First-principles data

formula & symmetry & case & theory & remark & result & measured \\
\hline
Bi & Im-3m & - & rSCAN & doubtful: it includes the strain energy of another functional's geometry & total energy with respect to the R$\bar{3}$m structure 215.5 meV per atom & - \\
rutile tin dioxide & P4$_{2}$/mnm, tetragonal & at 3 gigapascals & DFT-PBEsol & - & B$_{0}$ 206 GPa & SnO2 (cassiterite (rutile structure), P42/mnm) at ambient pressure: bulk modulus 212.3 GPa (298 K, adiabatic) \\
tetragonal lanthanum dicarbide & - & - & DFT (LDA) & - & ΔE$_{f}$ -0.04 eV atom⁻¹ & formation enthalpy -17 kcal/mol (298 K) \\
InTi$_{2}$Ge & P6$_{3}$/mmc, hexagonal & - & DFT-r2SCAN & - & N(E) within ~0.2 eV of E$_{F}$ 0.594 states/eV per atom; Voigt–Reuss–Hill shear modulus 48.37 GPa; Young's modulus (Voigt–Reuss–Hill average) 123.5 GPa; C$_{11}$ 132.8 GPa; C$_{12}$ 59.15 GPa; C$_{13}$ 75.89 GPa & - \\
Hf$_{2}$TaC$_{3}$ & P$\bar{3}$m1, trigonal & - & DFT-PBEsol & - & ρ 13.52 g cm⁻³; mean NN distance 2.260 Å; unit-cell edge length a 3.212 Å; cell parameter along the c axis 7.887 Å; ⟨d⟩ from the Hf site to its 6 NNs 2.292 Å & - \\
fluorite-type cobalt disilicide & Fm$\bar{3}$m, cubic & at 15 gigapascals & GFN1-xTB (tight binding) & - & atomic volume 12.7 Å³/atom & CoSi2 (Fm-3m) at ambient pressure: volume 12.87 Å³/atom (diffraction) \\
cubic lutetium dihydride & - & (001) in-plane biaxial strain of +1.5% & DFT-r2SCAN & - & calculated E$_{gap}$ 0.00 eV & unstrained LuH2 (cubic fluorite, Fm-3m): band gap 0 eV (metallic, no gap) \\
AlB2-type scandium diboride & - & at 3 gigapascals & PET-MAD-S 1.6 (machine-learned potential) & - & atomic volume 9.9 Å³/atom & ScB2 (P6/mmm) at ambient pressure: volume 10.08 Å³/atom (diffraction) \\
ordered Sc$_{0.25}$Ga$_{0.25}$Al$_{0.5}$N & P4mm, tetragonal & - & DFT-PBEsol & doubtful & electron band mass 0.21 m_e & - \\
ordered CdS$_{0.5}$Se$_{0.5}$ & P$\bar{4}$m2, tetragonal & -2.4% biaxial strain in (001), no Poisson relaxation & revTPSS & - & electron band mass 0.10 m_e & - \\
ordered Sc$_{0.75}$Al$_{0.25}$N & I4/mmm, tetragonal & - & DFT-PBEsol & - & unit-cell edge length a 4.410 Å; cell parameter along the c axis 8.705 Å; ρ 4.274 g cm⁻³; mean NN distance 2.147 Å & - \\
NaCl-type barium sulfide & - & (001) in-plane biaxial strain of +0.8% & DFT-PBEsol & - & calculated minimum direct band gap 2.103 eV & unstrained BaS (NaCl structure, Fm-3m): smallest direct gap 3.94 eV (2 K, at X) \\
AuCu3-type In$_{3}$Y & - & (001) in-plane biaxial strain of -0.5% & PET-OMat-S (machine-learned potential) & - & frequency of the lowest Γ-point optical mode (negative values denote imaginary frequencies) 86.10 cm-1 & - \\
hexagonal close-packed lithium & - & uniaxial [0001] strain of +3%, laterally clamped & revPBE+D3(BJ) & - & N(E) within ~0.2 eV of E$_{F}$ 0.458 states/eV per atom; Fermi-surface average of v$_{F}$ 7.822 10⁵ m/s; direction-averaged Drude plasma frequency 6.834 eV; Drude ħω_p (ab-plane component) 6.941 eV; unscreened plasma frequency along c 6.615 eV; direction-averaged ρλ 8.875 10⁻¹⁶ Ω m² & unstrained Li (Im-3m): plasma energy 6.4 eV (by fitting optical data), plasma energy 6.4 eV (Drude fit to optical data) \\
Zr2Ag & I4/mmm & - & DFT-PBEsol & - & N(E) within ~0.2 eV of E$_{F}$ 0.655 states/eV per atom; direction-averaged Drude plasma frequency 4.191 eV; Drude ħω_p (ab-plane component) 4.004 eV; unscreened plasma frequency along c 4.542 eV; direction-averaged ρλ 13.78 10⁻¹⁶ Ω m²; ρ$_{0λ}$ within the basal plane 14.66 10⁻¹⁶ Ω m² & - \\
Al2AsP & P-4m2 & 1 + 1 superlattice & DFT-PBEsol & - & average lattice thermal conductivity at 300 K 50.76 W m-1 K-1; κ$_{lat}$ ⊥ c at 300 K 53.78 W m-1 K-1; c-axis component of the lattice thermal conductivity tensor at 300 K 44.72 W m-1 K-1; mean phonon thermal conductivity κ$_{ph}$ at 300 K, excluding phonon-isotope scattering 50.76 W m-1 K-1 & - \\
GaSc$_{2}$N$_{3}$ & I4/mmm, tetragonal & - & PBEsol0 & - & calculated minimum direct band gap 2.210 eV & - \\
boron phosphide (BP) & Fmm2, orthorhombic & - & DFT (LDA) & - & atomic volume 16.0 Å³/atom & BP (F-43m): volume 11.68 Å³/atom (diffraction) \\
antifluorite Li2Se & Fm-3m & - & DFT-PBEsol & - & unit-cell edge length a 5.947 Å; ρ 2.933 g cm⁻³; mean NN distance 2.575 Å; shortest Se nearest-neighbour distance 2.575 Å; distance from selenium to the furthest atom in its first coordination sphere 2.575 Å & a = 6.01 Å (cF12), density 2.91 g/cm³ \\
HgCdSe2 & R3m & on the lattice of HgZnSe2 & DFT-PBEsol & - & calculated E$_{gap}$ 0.00 eV & - \\
hcp silver & - & +3% uniaxial strain parallel to [1$\bar{1}$00] & SCC-DFTB (tight binding) & - & N(E) within ~0.2 eV of E$_{F}$ 0.352 states/eV per atom; Fermi-surface average of v$_{F}$ 11.11 10⁵ m/s; strain energy E$_{s}$ 2.822 meV per atom; uniaxial stress (tension positive) 1.304 GPa & - \\
LaRbO$_{2}$ & R$\bar{3}$m, rhombohedral & at 7.5 gigapascals & DFT-PBEsol & - & ΔV/V$_{0}$ -8.366 % & - \\
Al$_{2}$RhIr & P4/mmm, tetragonal & superlattice period 1 + 1 & RPBE & - & B$_{0}$ 203 GPa & - \\
CsCl-type MgPd & - & - & PET-OMAD-S (machine-learned potential) & without LO-TO splitting & maximum zone-center phonon frequency (no LO-TO splitting) 246 cm-1 & - \\